DFT results

Compound & Symmetry & Method & Remark & ΔH$_f$ [eV atom⁻¹] & observed \\
\hline
HgZn5Te6 & C222 & GGA-PBEsol & - & -0.35 & - \\
Pb8SSe6Te & Cmmm & GGA-PBEsol & - & -0.52 & - \\
PbLu$_2$Cl$_2$ & R-3m & BEEF-vdW & - & -1.27 & - \\
Pt$_2$VSe$_4$Te$_2$ & C2/m & rev-vdW-DF2 & doubtful: it includes the strain energy of another functional's geometry & -0.34 & - \\
Ni2CuAl & Pmmm & LDA & - & -0.40 & Ni2CuAl (alloy, Pm-3m): formation enthalpy = -155.6 kJ/mol (high-temperature direct reaction calorimetry) \\
Sn$_2$TiO$_6$ & P-31m & SevenNet-l3i5 (machine-learned potential) & - & -1.97 & - \\
tetragonal Au2S4SnZn & I-42m & PBEsol+D3(BJ) & - & -0.28 & - \\
MoCs$_2$OCl$_5$ & I4mm & HSE & - & -1.74 & - \\
AuPdHf$_2$ & Fm-3m & PET-OMat-S (machine-learned potential) & - & -0.52 & - \\
Ti$_2$CuRu & Fm-3m & r²SCAN & - & -0.41 & - \\
LiAgTe & P-6m2 & vdW-DF3-opt2 & - & -0.33 & - \\
Ni$_2$Mo & Cmcm & GGA-PBEsol & - & -0.11 & - \\